According to PBE+D3(BJ), SSeW (space group P-6m2, #187) has a calculated band gap of 0.84 eV. Experimentally, SSeW (P3m1) has an optical gap of 1.9 eV (film, 1 layer, 0 K, photoluminescence).

According to PBE+D3(BJ), Al₂B₃GaN₆ (space group Cm, #8) has a harmonic mean of the directional hole effective masses of 0.797 m₀.

According to DFT (PBEsol), WMoCo6 (space group P4/mmm) (remark: doubtful: it includes the strain energy of another functional's geometry) has a formation energy of -0.05 eV per atom.

At the DFT (r2SCAN) level, Re₂SSe₂Te (space group P3m1, #156) (remark: doubtful: it includes the strain energy of another functional's geometry) shows a formation energy of -0.07 eV per atom.